Calculated properties

Q: What does bond-order (force field) give for zinc cadmium telluride (Zn5Cd3Te8) (P1)?
A: The polycrystalline shear wave velocity is 1.238 km/s and the Debye temperature ΘD from the average sound velocity is 125.0 K.

Task: estimate the DFT-r2SCAN result for a neutral Ti vacancy in ZrTi3N (Pm-3m) (40-atom cell, from the pure elements) (remark: doubtful).
Answer: formation energy E_f 3.38 eV

Task: estimate the DFT-PBEsol result for RhZn15 intermetallic (P312).
Answer: average DOS within approximately ±0.4 eV of the Fermi level 0.240 states/eV per atom

Q: What does HSEsol give for the neutral point defect Ge_Ca in Ca4GeSe5 (I4) (30 atoms/cell)?
A: The calculated largest spacing between adjacent energy levels near the Fermi level is 2.697 eV and the calculated E_LUMO − E_HOMO is 2.697 eV.

Q: What does PET-OMat-S (machine-learned potential) give for the neutral point defect V_Se in a sheet of Hf5S8Se2 (vs. pure elements, 30 atoms/cell)?
A: The formation energy E_f is 2.99 eV.

Task: estimate the DFT-PBEsol result for Au3Ag2In intermetallic (P-6m2) (remark: without LO-TO splitting).
Answer: highest optical phonon frequency at Γ 165 1/cm

Task: estimate the DFT (LDA) result for a (10-11) film of IrRh2In4 (about 8 Å thick (on the ordered crystal's own axes), with Ga for the outermost In).
Answer: average DOS within approximately ±0.2 eV of the Fermi level 0.511 states/eV per atom

Q: What does AM05 give for Rb2KOCl (Cmcm) (remark: doubtful: it includes the strain energy of another functional's geometry)?
A: The formation energy per atom is -1.48 eV/atom.

Q: What does DFT-HSE06 give for the point defect Cu_Zn (site 2 of 2) in Ba2Zn2PAsO (Cm) (substituted fraction x = 1/8)?
A: The calculated largest spacing between adjacent energy levels near the Fermi level is 1.254 eV and the calculated E_LUMO − E_HOMO is 0.000 eV.

Q: What does DFT-r2SCAN give for Ca2Au4AgGa3 intermetallic (P-4m2)?
A: The formation energy per atom is -0.54 eV/atom.

Q: What does DFT-r2SCAN give for K2Ag2TiS4 (P1)?
A: The median photon energy of the optical transitions is 4.818 eV.

Q: What does DFT-PBEsol give for Zr2PdAl3 intermetallic (R-3m)?
A: The average DOS within approximately ±0.4 eV of the Fermi level is 0.872 states/eV per atom.

Q: What does DFT-PBEsol give for calcium gold indium germanide (Ca3AuIn3Ge2) (P31m)?
A: The average DOS within approximately ±0.4 eV of the Fermi level is 0.226 states/eV per atom.

Q: What does MACE-MPA-0 (machine-learned potential) give for tantalum cobalt boride (Ta2Co6B) (Fm-3m) (remark: without LO-TO splitting)?
A: The highest optical phonon frequency at Γ is 654 1/cm.

Task: estimate the HISS result for the (10-10) surface of Y4PdAg2Ga (R-3m) (5.8 Å film).
Answer: average DOS within approximately ±0.2 eV of the Fermi level 0.686 states/eV per atom

Q: What does DFT-PBEsol give for the point defect Ir_Ni in awaruite (Ni3Fe) (substituted fraction x = 1/24) (remark: doubtful)?
A: The total magnetic moment per cell is 36.95 μ_B.

Task: estimate the r2SCAN+D3(BJ) result for the point defect Y_Sr in strontium bismuth oxide (SrBi2O4) (C2/m) (substituted fraction x = 1/4).
Answer: substitution energy -0.79 eV

Task: estimate the r2SCAN+D3(BJ) result for As2Se3 (C2/m).
Answer: volume 24.3 A^3/atom
Experiment gives it a volume of 23.13 Å³/atom (diffraction).

Task: estimate the mBEEF result for the (100) surface of CeRh2Sn2 intermetallic (P4/nmm) (t_film = 4.4 Å).
Answer: net magnetization 0.12 μB per atom

Q: What does DFT-HSE06 give for InGa3As2Sb2 (Cmm2)?
A: The formation energy per atom is -0.30 eV/atom.

Task: estimate the r2SCAN+D3(BJ) result for a neutral Mo vacancy (site 1 of 2) in NbMo2ReS8 (Pmm2) (24-atom cell).
Answer: average DOS within approximately ±0.4 eV of the Fermi level 0.571 states/eV per atom

Task: estimate the PET-MAD-S 1.6 (machine-learned potential) result for the point defect Ge_P in GaAl5PAs5 (Pmm2) (substituted fraction x = 1/4).
Answer: substitution energy 1.89 eV

Task: estimate the r2SCAN+SOC result for the point defect Li_Zn in ScHfRhZn intermetallic (P4mm) (substituted fraction x = 1/8) (remark: doubtful: it includes the strain energy of another functional's geometry).
Answer: substitution energy 0.94 eV

Q: What does DFT-r2SCAN give for the neutral point defect Ga_Ir in La2Ir3Ga intermetallic (R-3m) (24 atoms/cell)?
A: The average DOS within approximately ±0.4 eV of the Fermi level is 0.510 states/eV per atom.